compound  space group  system  method  calculated band-gap energy [eV]  experiment
tetragonal Pd2NiTi  P4/mmm, No. 123  -  HISS  0.00  -
TiIrRhCd  I-4m2  on the lattice of TiIrRhIn  HSE06  0.00  -
tetragonal SnAuCu  I4/mmm, No. 139  under biaxial strain of +0.5% in the (001) plane  LDA  0.00  -
monoclinic Rb2SBr4I2  C2/m, No. 12  -  HSE06  1.61  -
HgBe4SSe4  R3m  -  HSE12s  1.61  -
CsZnSbCl6  P312  -  DD-r2SCANH  5.66  -
monoclinic ZnC4H4O4  C2, No. 5  -  HSE06  6.89  -
trigonal Ga3AlSe4F4  P3m1, No. 156  at the lattice parameters of AlGa3S4F4  DD-RSH-CAM  4.80  -
tetragonal W3Ta  P4/mmm, No. 123  -  HSE06  0.00  -
tetragonal SnNbHf  I4/mmm, No. 139  -  HSE06  0.00  -
orthorhombic MoNb3  Cmcm, No. 63  -  OFR2  0.00  -
trigonal GeS  P3m1, No. 156  under biaxial strain of +1% in the (0001) plane  HSE12s  0.91  unstrained GeS (phase not stated): band gap 1.65 eV (direct)
monoclinic CaSrBa2C4O12  Pm, No. 6  -  B1WC  6.29  -
cubic Al3CdN  Pm-3m, No. 221  -  PBEsol  0.00  -
trigonal Ta2K3SbO9  P-3m1, No. 164  -  LDA (VWN)  3.04  -
monoclinic Ag2GeS3  Cc, No. 9  under biaxial strain of +0.5% in the (010) plane  HSE06  1.55  Ag2GeS3 (Cmc21): optical gap 2.04 eV (extrapolated as for an indirect gap, at an unstated temperature, by diffuse reflectance, on a polycrystalline sample)
monoclinic ScYO4  Cm, No. 8  -  HSE06  5.47  -
Ta4N3  I4/mmm  -  TM  0.00  -
TiIrAuCu  Pmmm  on the lattice of TiIrRhCu  HSE06  0.00  -
orthorhombic CuIrLa  Imma, No. 74  -  HSEsol  0.00  -
tetragonal Ga4CO4  I-4, No. 82  under uniaxial strain of +0.5% in the [110] direction  HSE06  3.51  -
tetragonal Ca2SeF2  I4/mmm, No. 139  -  DD-PBE0  4.40  -
monoclinic Zn2Mg4S4TeSe  Cm, No. 8  -  HSE06  3.53  -
triclinic Ca2AsP3N8  P1, No. 1  -  DD-RSH-CAM  5.58  -
triclinic Sn3Mg4GeSb8  P1, No. 1  -  r2SCAN  0.74  -
delafossite LaCuO2  R-3m  +1.2% biaxial strain in the (0001) plane  HSE06  3.80  -
rhombohedral AlIn3O6  R-3, No. 148  -  HSE06  3.38  -
trigonal W5Ta4  P-3m1, No. 164  -  HSE06  0.00  -
cubic Na  Im-3m, No. 229  under biaxial strain of -0.75% in the (111) plane  PBEsol  0.00  unstrained Na (bcc, Im-3m): band gap 0 eV (a metal, no gap)
InGa2AlP4  P3m1  -  evGW0@r2SCAN  2.16  -
GaS  R-3m  -  HSE06+D3(BJ)  2.42  GaS (3-layer polytype, R-3m): band gap 2.55 eV (film, room-temperature photoluminescence)
rhombohedral Ag2CuSr3As3  R32, No. 155  under biaxial strain of -3% in the (10-10) plane  HSE06  0.00  -